Simulation summary

tetragonal LuSc4N5 in I4/m by PBEsol (remark: without LO-TO splitting) → ω_max(Γ) 566 cm-1
monoclinic In7AlSb7As in Pm by PBE+D3 → theoretical E_gap 0.00 eV
tetragonal TaNbCN in P4/mmm, +1.2% (001) biaxial strain by LDA → near-Fermi-level density of states (DOS, window half-width ≈ 0.2 eV) 0.411 states/eV per atom, ⟨vF⟩ 8.541 10⁵ m/s
Sr2PdO3 in Immm by LDA → E_form -2.54 eV/atom
SiGe5N8 in Pm, +2.4% biaxial strain in the (001) plane by PBE+D3 → average electron effective mass 0.26 m0
monoclinic Cu2InAlO4 in C2/m, uniaxial strain ε = -1.6% along [010] by GLLB-SC → theoretical E_gap 2.33 eV
orthorhombic Pt3Zn3Sn2 in Pmm2 by PBEsol → atomic volume 16.9 Å^3/atom
monoclinic Ge4SSe2Te in Pm, +1.12% shear, axes [100] and [010] by LDA → theoretical E_gap 0.62 eV
cubic TiSiO4 (titanium orthosilicate) in F-43m by AM05 → static dielectric constant 4.9; vs measured: Ti0.5Si0.5O2 (alloy): static permittivity = 23 (sol-gel film calcined at 600 C, 0.5 kHz to 13 MHz, approximate)
L12 TaIr3 in Pm-3m, +0.75% biaxial strain in the (001) plane by r2SCAN → lowest Γ-point phonon frequency excluding acoustic modes (imaginary reported as negative) 118.6 cm-1
tetragonal Pb2SeTe in P4mm by PBEsol → theoretical Eg (direct) 0.373 eV; vs measured: PbSe0.5Te0.5 (alloy, Fm-3m): band gap = 0.3 eV (300 K, optical gap)
CuMg4As3 in P-6m2 by revPBE → near-Fermi-level density of states (DOS, window half-width ≈ 0.2 eV) 0.155 states/eV per atom